First-principles data

monoclinic PbSnW2O8 [C2] / r2SCAN+rVV10 / V/N 14.7 Å³/atom
monoclinic MgP2O6 [C2/c] / r2SCAN+rVV10 / V/N 11.6 Å³/atom
rhombohedral Pd3Tl2Se2 [R-3m] / r2SCAN+rVV10 / V/N 20.7 Å³/atom
cubic Tl2HfCl6 [Fm-3m] / DFT-r2SCAN / V/N 28.1 Å³/atom
GaSeCl [Pnnm] / rev-vdW-DF2 / V/N 25.5 Å³/atom
tetragonal LiScIn2 [P4/mmm] / DFT-PBEsol / V/N 19.9 Å³/atom
double perovskite Cs2AgInBr6 [Fm-3m] / r2SCAN+rVV10 / V/N 32.9 Å³/atom
rhombohedral YBO3 [R-3c] / DFT-r2SCAN / V/N 11.9 Å³/atom [experiment: YBO3 (Cmcm): volume 10.89 Å³/atom (diffraction)]